Simulation summary

monoclinic Cu2Ir2Rh (C2/m) was studied in hybrid DFT (HSE06), where its density of states within about 0.2 eV of the Fermi level equals 0.588 states/eV per atom.
Within PET-OMAD-S (machine-learned potential), CuSi2P3 (Imm2) (at 12 GPa) is found to have a mean lattice thermal conductivity at 300 K of 17.00 W/(m K) and a mean lattice thermal conductivity at 300 K with a single isotope of each element of 17.22 W/(m K).
orthorhombic CaMgO6Sn2 (Imm2) was studied in DFT-LDA (remark: doubtful: it includes the strain energy of another functional's geometry), where its energy of mixing from CaSnO3 and MgSnO3 in the Imma structure equals 12.46 meV/atom.
Within hybrid DFT (HSE06), monoclinic Cd3HgS3Te (Pc) is found to have a calculated band gap of 1.51 eV.
cubic IrPS (P213) (uniaxially strained by +3.6% along [001], zero transverse strain) was studied in DFT (r2SCAN) (remark: without LO-TO splitting), where its highest zone-center phonon frequency equals 459 cm-1.
tetragonal Ag2Br3Cl2Cs3 (I4/mmm) (uniaxial [110] strain of +1%) was studied in DFT (r2SCAN), where its mean transverse strain equals -0.216 %.
Within DFT (PBEsol), tetragonal BiCu2LaO2Te2 (P4mm) is found to have an elastic constant C11 of 143.2 GPa, an elastic constant C12 of 48.27 GPa, an elastic constant C13 of 53.79 GPa, an elastic constant C33 of 87.67 GPa and an elastic constant C44 of -6.42 GPa.
Within PBE0, Cd3Hg3SeTe5 (Pmm2) is found to have a calculated smallest direct gap of 1.145 eV.
Within DFT (r2SCAN), monoclinic sodium pentasulfide (C2/m) (remark: without LO-TO splitting) is found to have a highest zone-center phonon frequency of 491 cm-1. In experiments on Na2S5 (Pnma), the highest zone-centre phonon is 488 cm⁻¹ (powder, Raman).
monoclinic Br2Cl4Cs2Hf (C2/m) (ε_biax = +3% in the (100) plane) was studied in PET-OMAD-S (machine-learned potential), where its energy relative to the unstrained cell equals 2.883 meV/atom and its mean in-plane stress, positive in tension equals 0.396 GPa.
Within DFT (r2SCAN), trigonal AlO3Si (P-31m) is found to have a hole mass (harmonic mean over directions) of 0.852 m_e.
monoclinic Ge2MnTe4 (C2/m) was studied in DFT (r2SCAN), where its volume equals 28.0 Å³/atom.
Within hybrid DFT (HSE06), trigonal C6NbTi5 (P-3m1) (remark: without LO-TO splitting) is found to have a highest zone-center phonon frequency of 758 cm-1.
rhombohedral CaO4Zn3 (R-3m) was studied in DFT (r2SCAN), where its volume equals 10.7 Å³/atom.
chalcopyrite AgAlSe2 (I-42d) was studied in r2SCAN+D3(BJ)-ATM, where its static dielectric constant equals 8.3.
Within DFT (PBEsol), Sr2GeTe2F2 (P-4m2) is found to have a hole mass (harmonic mean over directions) of 0.597 m_e.